Ga₈Te₂Se₃S₃ in Cm, monoclinic
functional: r2SCAN+D3(BJ)
ΔHf: -0.63 eV per atom

BiSnNi₂ in P6̄m2, hexagonal, pressure: 8 GPa
functional: DFT (PBEsol)
volume: 16.7 Å3/atom

ZrHfBiLiO₆ in I4̄, tetragonal
functional: HSE06@PBE
calculated band gap: 3.50 eV

Sb2Se3 in Pnma, +1.5% uniaxial strain along [010]
functional: DFT (LDA)
direction-averaged hole mass mh (harmonic mean): 0.362 m0

BaMg2P2 in P-3m1, +2.25% biaxial strain in the (0001) plane
functional: DFT (PBEsol)
direction-averaged hole mass mh (harmonic mean): 0.338 m0
strain energy: 8.404 meV per atom
mean biaxial stress (tension positive): 2.388 GPa

InBP2 in P-6m2
functional: DFT (LDA)
softest optical mode frequency at q = 0 (negative if unstable): -210.3 cm^-1

SnGe₅ in P3m1, trigonal, pressure: 3 GPa
functional: DFT (LDA)
density of states within about 0.2 eV of the Fermi energy: 0.062 states/eV per atom

Ga2SbAs in P3m1, +1% biaxial strain in the (0001) plane
functional: DFT (PBE)
strain energy: 1.742 meV per atom
mean biaxial stress (tension positive): 1.126 GPa

CoNiSi in F-43m
functional: DFT (PBE)
density of states within about 0.2 eV of the Fermi energy: 1.597 states/eV per atom
avg. Fermi velocity vF: 1.918 10⁵ m/s
degree of spin polarisation around EF: -66.94 %
highest spin moment of any atom: 1.311 μB

CuGeP₂ in I4̄2d, tetragonal
functional: PET-OMat-S (machine-learned potential)
Voigt–Reuss–Hill shear modulus: 21.03 GPa
Young's modulus (Voigt–Reuss–Hill average): 58.12 GPa
C11: 95.17 GPa
C12: 81.65 GPa
C13: 70.19 GPa
C33: 103.1 GPa

CoNiGe2 in Pmc21, +2% biaxial strain in the (100) plane
functional: CHGNet 0.3.0 (machine-learned potential)
strain energy: 2.289 meV per atom
mean biaxial stress (tension positive): 1.300 GPa

zincblende FeN, under biaxial strain of +2.4% in the (001) plane
functional: PET-MAD-S 1.6 (machine-learned potential)
volume: 9.4 Å3/atom
measured: unstrained FeN (F-43m): volume = 9.99 Å³/atom (diffraction)

ordered Cs₀.₅Na₀.₅Cl in R3̄m, rhombohedral, under biaxial strain of -1.5% in the (0001) plane
functional: PET-OMAD-S (machine-learned potential)
volume: 29.8 Å3/atom

CaH2 in Fm-3m, at 1.5 GPa
functional: TASK
calculated band gap: 1.80 eV

NbTi2W3N6 in P3m1
functional: PET-OMAD-S (machine-learned potential)
remark: without LO-TO splitting
maximum zone-center phonon frequency (no LO-TO splitting): 595 cm^-1

In2Ga2Se3Te in P3m1
functional: PBE+D3(BJ)
volume: 27.9 Å3/atom

ordered Sn₀.₂₅Si₀.₇₅C in P4̄3m, cubic, under biaxial strain of +0.5% in the (111) plane
functional: mBJ+SOC
direction-averaged hole mass mh (harmonic mean): 0.723 m0

LaCu5 in P6/mmm, on the lattice of LaIr5
functional: DFT (PBEsol)
mean nearest-neighbor separation: 2.710 Å
mean radius of the first coordination shell around the copper site: 2.645 Å

ordered Ge₀.₂Si₀.₈C in I4̄m2, tetragonal, cell parameters taken from SnSi₄C₅
functional: DFT (PBEsol)
electron effective mass: 0.30 m0

ordered Ta₀.₇₅Nb₀.₂₅N in C2, monoclinic
functional: rev-vdW-DF2
remark: doubtful
electron effective mass: 0.53 m0

YAg2B2C in I4/mmm
functional: PET-OMat-S (machine-learned potential)
ΔHf: -0.06 eV per atom

ordered FeS₀.₅Se₀.₅, two-dimensional (2D) nanosheet, uniaxial strain εxx = +3%, x ∥ shortest lattice vector
functional: DFT (PBEsol)
remark: doubtful: the k-mesh, or the interpolation on it, may be too coarse
work function Φ: 4.56 eV

HgCd3S2Se2 in P3m1, -1% biaxial strain in the (0001) plane
functional: DFT (r2SCAN)
strain perpendicular to the (0001) plane: 0.942 %

SnGe2Te3 in Cm, -2% biaxial strain in the (100) plane
functional: HSE06@PBE
calculated smallest valence-to-conduction band gap at the same k-point: 0.422 eV